Computed values

Experiment gives unstrained SiC (4H, P63mc) a band gap of 3.1 eV (298 K). When 4H-SiC (+4.5% shear strain between [1-100] and [11-20]) is calculated with GW (G0W0 from r2SCAN), the calculated band gap Eg is 2.88 eV.

We ran DD-RSH-CAM on Mg2GeS4 (P-3m1, trigonal) and found that its calculated band gap Eg is 3.36 eV.

We ran LDA (VWN) on MgIrCuZn (Pmmm, orthorhombic) and found that its calculated band gap Eg is 0.00 eV.

When SnMg5Se4Te2 (P3m1, trigonal) is calculated with DD-RSH-CAM, the calculated band gap Eg is 1.90 eV.

When C7H6ClNO2 (P-1, triclinic) (at 3 GPa) is calculated with LDA, the calculated band gap Eg is 3.24 eV.

When Ta3MgN (Cmcm, orthorhombic) is calculated with HSE06, the calculated band gap Eg is 0.00 eV.

When C26H34N4 (P-1, triclinic) is calculated with PBE0, the calculated band gap Eg is 3.15 eV.

We ran PBEsol on CsVCl6 (F-43m, cubic) and found that its calculated band gap Eg is 0.90 eV.

We ran HSE06 on NaLaHf2O6 (R3, rhombohedral) and found that its calculated band gap Eg is 5.80 eV.

We ran HSE06 on TiV2W (Immm, orthorhombic) (-1% biaxial strain in the (100) plane) and found that its calculated band gap Eg is 0.00 eV.

When Ga2BPAs2 (Imm2, orthorhombic) (+1% biaxial strain in the (001) plane) is calculated with SOGGA11-X, the calculated band gap Eg is 2.77 eV.

We ran DSH on Ge2H4O2SSe (Pc, monoclinic) and found that its calculated band gap Eg is 4.24 eV.

We ran HSE06 on In2Al5P3As4 (R3m, rhombohedral) (at 2 GPa) and found that its calculated band gap Eg is 1.41 eV.

When 4H-Ge (P6_3/mmc, hexagonal) is calculated with SCAN (remark: doubtful: the gap is so narrow that the bands may be crossed or inverted), the calculated band gap Eg is 0.06 eV.

When Cs2RbRhO6 (Fm-3m, cubic) (+2% biaxial strain in the (001) plane, other dimensions held) is calculated with PBEsol, the calculated band gap Eg is 0.00 eV.

When Cr4PtPdNi2 (Cmmm, orthorhombic) (at 10 GPa) is calculated with HSE06, the calculated band gap Eg is 0.00 eV.

We ran HSE06@PBE on Cs2HI (P4/mbm) (+1% biaxial strain in the (001) plane, other dimensions held) and found that its calculated band gap Eg is 3.82 eV.

We ran HSE06 on Hg2Cd3SSe4 (R3m, rhombohedral) and found that its calculated band gap Eg is 0.64 eV.

When scheelite ZrGeO4 (-0.5% biaxial strain in the (001) plane) is calculated with GLLB-SC, the calculated band gap Eg is 6.91 eV.

We ran HSE06 on RbKH2S2O6 (P1, triclinic) (+1.5% uniaxial strain along [001]) and found that its calculated band gap Eg is 6.43 eV.

As measured, ZnV2O6 (C2) has an optical gap of 2.09 eV (from a Tauc plot for an indirect gap, at an unstated temperature, by diffuse reflectance, on a powder). We ran LDA on ZnV2O6 (C2, monoclinic) (-3% uniaxial strain along [100]) and found that its calculated band gap Eg is 2.47 eV.

When C8H6S2 (P2_1/c, monoclinic) (+1.5% uniaxial strain along [001], other dimensions held) is calculated with HSE06+D3, the calculated band gap Eg is 3.50 eV.

As measured, Ba3SiO (orthorhombic inverse perovskite, Pnma) has a band gap of 0.62 eV (ceramic, 300 K, diffuse reflectance). When Ba3SiO (Imma) is calculated with SG4, the calculated band gap Eg is 0.00 eV.

When Sc3Hf2TaRu6 (Cmmm, orthorhombic) is calculated with HSE06, the calculated band gap Eg is 0.00 eV.